Computed values

formula  space group  system  method  result  lab value
8H-ZnS  P6₃mc  point defect Br_S (site 4 of 4), substitution level 1/24  PBEsol  lattice constant a 3.813 Å; lattice constant c 24.98 Å; mean distance from the doped site to its 4 nearest neighbours 2.624 Å; change in volume per atom 2.326 %  -
Th₄Al₇Zn  Cmm2  near configuration  PBEsol  density of states within about 0.4 eV of the Fermi level 0.849 states/eV per atom; interaction energy of the pair (negative for attraction) -0.009 eV  -
Sr₂NI  R3̄m  -  PBEsol  lattice constant a 3.958 Å; lattice constant c 23.03 Å; density 5.040 g/cm³; mean distance to the nearest neighbour 2.828 Å; shortest distance between two atoms 2.634 Å  a = 4.005, c = 23.055 Å (150 K, diffraction)
Ga2AlPAs2  I-4m2  (100) surface, 5.9 Å film  HSE06@PBE  electron affinity 4.76 eV  -